DFT results

We ran GGA-PBEsol on a neutral Mg vacancy in MgLaGa2Al [I-4m2] (25-atom cell, from the pure elements) and found that its formation enthalpy is 0.93 eV.
When pyrite-type FeF2 is calculated with GGA-PBEsol, the maximum atom-resolved spin moment is 3.547 μB. When FeF2 (rutile, P42/mnm) is measured, the ordered moment is 4.05 μB (powder, for Fe, neutron diffraction).
We ran r2SCAN meta-GGA on Ca2Mg2CuP3 [P63/mmc] and found that its lattice constant a is 4.141 Å and its c lattice constant is 21.79 Å.
When TaCrAlC [P63mc] is calculated with r2SCAN meta-GGA (remark: doubtful: the cells may be in different spin or electronic states, so their differences needn't come from the stated change), the near-Fermi-level density of states (DOS, window half-width ≈ 0.2 eV) is 0.496 states/eV per atom.